Simulation summary

Compound  Symmetry  System  observed  Theory  Remark  Result
orthorhombic Co1 Ni1  No. 62  -  Co1 Ni1 (alloy, Fm-3m): ordered moment 1.8 μB (for Co, neutron diffuse scattering)  HSE03  -  density of states within about 0.2 eV of the Fermi energy 0.516 states/eV per atom; spin polarisation near the Fermi level -56.23 %; maximum site-projected spin moment 2.140 Bohr magnetons
orthorhombic Co1 Hf3 Ta1 Zr1  No. 44  -  -  hybrid DFT (HSE06)  -  density of states within about 0.4 eV of the Fermi energy 0.749 states/eV per atom; spin polarisation near the Fermi level -0.89 %; maximum site-projected spin moment 1.657 Bohr magnetons
rhombohedral Ba1 Sb2 Th1  No. 166  (11-20)-oriented surface, 4.6 Å thick layer  -  r2SCAN+SOC  -  E$_{vac}$ − E$_{CBM}$ 2.77 eV
orthorhombic Nb14 Pt1 Ru1  No. 65  neutral platinum-on-niobium antisite defect (site 2 of 6), 32-atom supercell, referenced to the pure elements  -  DFT (PBEsol)  -  formation enthalpy -1.57 eV
Ba1 Mo3 Te3  -  (0001)-oriented film, ~11 Å thick, outermost Ba replaced by Sr  -  hybrid DFT (HSE06)  -  calculated bandgap 0.00 eV
tetragonal Cu1 Pt9 Sn2  No. 123  iridium atom occupying a platinum lattice site (site 4 of 4), 1 in every 18 substituted  -  rev-vdW-DF2  doubtful: it includes the strain energy of another functional's geometry  ΔE$_{sub}$ 0.71 eV
RbNaTeBr6  P312  (11-20) surface, 11.0 Å film  -  rMS-RPBEl  -  ionisation energy 5.91 eV
monoclinic As1 Ga1 Mg1  No. 5  (001)-oriented surface, 7.5 Å thick layer  -  rVV10  -  density of states within about 0.2 eV of the Fermi energy 0.080 states/eV per atom
monoclinic C1 Ge4 Si11  No. 8  -  -  DFT-LDA  -  density of states within about 0.4 eV of the Fermi energy 0.077 states/eV per atom
tetragonal Co3 Ni1 Pt4  No. 139  (100)-oriented surface, 5.7 Å thick layer  -  HISS  doubtful: it includes the strain energy of another functional's geometry  surface energy per unit area 1.87 J/m2
NiPt7Cu  Imm2  -  -  DFT (r2SCAN)  -  density of states within about 0.4 eV of the Fermi energy 1.406 states/eV per atom; ΔE$_{mix}$ vs. I4/mmm Ni$_{8}$Cu and I4/mmm Pt$_{8}$Cu -1.829 meV atom⁻¹
cubic K1 Na2 P1  No. 225  (110)-oriented surface, 7.6 Å thick layer  -  SCAN+rVV10  -  ionisation energy 3.22 eV
L-Mg$_{2}$NF  -  (110)-oriented surface, 5.9 Å thick layer  -  hybrid DFT (HSE06)  -  calculated minimum vertical band gap 1.873 eV
tetragonal Ca1 Pt2 Sc1 Ti1  No. 119  (100)-oriented surface, 8.7 Å thick layer  -  r2SCAN+SOC  -  surface energy per unit area 1.40 J/m2
trigonal Hf2 N4 Nb1 V1  No. 156  -  -  PBEsol+DMFT  -  largest long-lived d-shell local moment in the paramagnetic state 0.309 Bohr magnetons; largest unscreened (instantaneous) d-shell local moment 1.763 Bohr magnetons
pyrite-type PbO2  Pa-3  (001) surface, 5.4 Å film  -  DFT-LDA  -  calculated minimum vertical band gap 0.699 eV
V2GaC  P63/mmc  Ni substituting for Ga, 1 in 8  -  hybrid DFT (HSE06)  -  density of states within about 0.4 eV of the Fermi energy 0.386 states/eV per atom
monoclinic Au2 Ba3 Ca1 Cl2 O4  No. 6  -  -  hybrid DFT (HSE06)  -  Debye temperature derived from elastic moduli 194.1 K
monoclinic As2 In7 Sb5  No. 12  germanium atom occupying an arsenic lattice site, 1 in every 6 substituted  -  hybrid DFT (HSE06)  doubtful  ΔE$_{sub}$ 0.88 eV
tetragonal Ag8 Al1  No. 139  -  -  DFT (r2SCAN)  -  volume 17.0 A^3/atom
monoclinic Nb4 S2 Se2 Ta1  No. 12  -  -  DFT-LDA  -  density of states within about 0.4 eV of the Fermi energy 0.532 states/eV per atom
tetragonal Ag1 Ba1 Mg2 Zn1  No. 107  (100)-oriented surface, 4.6 Å thick layer  -  rev-vdW-DF2  -  WF 3.01 eV
zircon-type scandium vanadate  No. 141  rhenium atom occupying a vanadium lattice site, 1 in every 8 substituted  -  hybrid DFT (HSE06)  -  lattice parameter a 6.778 angstrom; cell length c 6.158 angstrom; ⟨d⟩ from the doped site to its 4 NNs 1.817 angstrom; lattice volume change on a per-atom basis 1.078 %
tetragonal Al1 Ni2 Ti2  No. 127  (100)-oriented surface, 10.1 Å thick layer  -  HSEsol  -  density of states within about 0.2 eV of the Fermi energy 0.606 states/eV per atom